DFT (PBEsol) run on cubic Co in P4₁32, #213, (001) plane strained biaxially by -2.4% finished: density = 9.444 g/cm³, mean distance to the nearest neighbour = 2.302 Å, shortest distance from Co to its first shell of neighbours = 2.229 Å, longest distance from Co to its first shell of neighbours = 2.611 Å, strain normal to the (001) plane = 2.615 % [observed: unstrained Co (α): density = 8.9 g/cm³ (293 K)]
TPSS run on tetragonal ScSbS in P4/nmm, #129, +4.5% [001] uniaxial strain, lateral dimensions fixed finished: density of states within about 0.2 eV of the Fermi level = 0.134 states/eV per atom
M06-2X run on monoclinic Ag₂SiS₃ in P2₁/c, #14, (001) plane strained biaxially by +3% finished: computed smallest direct gap = 5.354 eV
DFT (PBEsol) run on monoclinic Mg₈Pd₂Ag₄SnSi in C2/m, #12 finished: volume = 17.7 Å³ per atom
DFT (PBEsol) run on MgZn2S3 in C222 finished: energy of formation = -1.00 eV per atom
HSE06 hybrid DFT run on B1 TiC, uniaxially strained by -1% along [110] finished: computed band gap = 0.00 eV
PET-OMat-S (machine-learned potential) run on SrLi2Y3S6 in C2/m (remark: without LO-TO splitting) finished: top optical phonon = 296 cm⁻¹
r2SCAN+rVV10 run on orthorhombic Pb₃CdS₄ in Amm2, #38 finished: energy of formation = -0.66 eV per atom
TM run on O1-NiO2 in P-3m1 finished: mean electron mass = 0.86 electron masses
AM05 run on monoclinic ordered Ga₀.₅Al₀.₅Sb in Cm, #8 (remark: doubtful: it relaxed to a cell whose proportions differ from the given one's by over 8%) finished: computed band gap = 0.00 eV
r2SCAN meta-GGA run on trigonal Ca₃CdNb₂O₉ in P3̄m1, #164 finished: density = 4.504 g/cm³, mean distance to the nearest neighbour = 2.074 Å, lattice constant a = 5.634 Å, lattice constant c = 7.544 Å, mean distance from the Cd site to its 6 nearest neighbours = 2.225 Å
revTPSS run on pyrite-type SnO₂ in Pa3̄, #205, applied [110]–[001] shear of +3.38% finished: mean electron mass = 0.14 electron masses [observed: unstrained SnO2 (P42/mnm): electron mass = 0.3 m_e (density-of-states)]
MACE-MPA-0 (machine-learned potential) run on orthorhombic ZrHfSiGe in Pmmm, #47 finished: bulk modulus = 137 GPa
DFT (PBEsol) run on trigonal Co₇Al₂ in P3̄m1, #164, treated as non-magnetic finished: lattice constant a = 3.923 Å, lattice constant c = 7.179 Å, density = 8.098 g/cm³, mean distance to the nearest neighbour = 2.343 Å
HSE06 hybrid DFT run on cubic TiBi in P2₁3, #198 finished: volume = 21.1 Å³ per atom
DFT (PBEsol) run on tetragonal Pt₄Ni₅ in I4/mmm, #139, (001) plane strained biaxially by +0.8% finished: volume = 12.7 Å³ per atom
r2SCAN meta-GGA run on A15 Ti₃Sb, (001) plane strained biaxially by -2.4% finished: density = 6.441 g/cm³, mean distance to the nearest neighbour = 2.625 Å, shortest distance from Ti to its first shell of neighbours = 2.501 Å, longest distance from Ti to its first shell of neighbours = 3.217 Å, strain normal to the (001) plane = 1.738 %
OFR2 run on orthorhombic Pd₃Ag₂Sb in Cmmm, #65 finished: volume = 16.4 Å³ per atom
DFT (PBEsol) run on Mn2CoMg in F-43m (remark: doubtful) finished: lattice constant a = 5.827 Å, density = 6.482 g/cm³, mean distance to the nearest neighbour = 2.523 Å
SevenNet-l3i5 (machine-learned potential) run on orthorhombic BiNiO₃ in Imma, #74 (remark: doubtful: it relaxed to a cell whose proportions differ from the given one's by over 8%) finished: volume = 12.2 Å³ per atom
PET-OMAD-S (machine-learned potential) run on monoclinic AlBi₃Mo₄N₁₂ in C2, #5 finished: energy of formation = -0.12 eV per atom
SCAN0 run on Y2Zr2Se7 in C2/m finished: computed band gap = 2.79 eV
MACE-MPA-0 (machine-learned potential) run on rhombohedral LuZnPO in R3̄m, #166, uniaxially strained by +1.2% along [0001] finished: volume = 16.1 Å³ per atom
r2SCAN meta-GGA run on CaCr2O5 in P21/m (remark: not the ground state; doubtful) finished: energy of formation = -2.41 eV per atom
r2SCAN meta-GGA run on MnInAsSe in R3m (remark: not the ground state) finished: elastic Debye temperature = 230.5 K
r2SCAN meta-GGA run on hexagonal Ga₅C₃N in P6₃mc, #186 finished: elastic constant C13 = 59.10 GPa, elastic constant C33 = 282.1 GPa, elastic constant C44 = 89.86 GPa, Poisson's ratio (Hill average) = 0.224, longitudinal speed of sound in a polycrystal = 6.986 km/s, transverse speed of sound in a polycrystal = 4.167 km/s
HSE06 hybrid DFT run on triclinic TlC₄O₂F₂ in P1̄, #2 (remark: doubtful: it relaxed to a cell whose proportions differ from the given one's by over 8%) finished: volume = 14.9 Å³ per atom [observed: volume = 13.59 Å³/atom (293 K, diffraction)]
HSE06 hybrid DFT run on orthorhombic Mo₃Pt₅ in Pmm2, #25, uniaxially strained by +1.2% along [100] finished: density of states within about 0.2 eV of the Fermi level = 0.620 states/eV per atom
RS-DDH run on triclinic CsPH in P1, #1 finished: computed smallest direct gap = 3.872 eV
rev-vdW-DF2 run on monoclinic Bi₂AsSe₂ in C2/m, #12, at 2 GPa finished: volume = 26.5 Å³ per atom
SCAN run on rhombohedral RbPbBr₃ in R3̄c, #167 finished: computed band gap = 2.46 eV
DFT (PBEsol) run on trigonal PdPt₂NiGe₂ in P3m1, #156, at 3 GPa finished: density of states within about 0.2 eV of the Fermi level = 0.398 states/eV per atom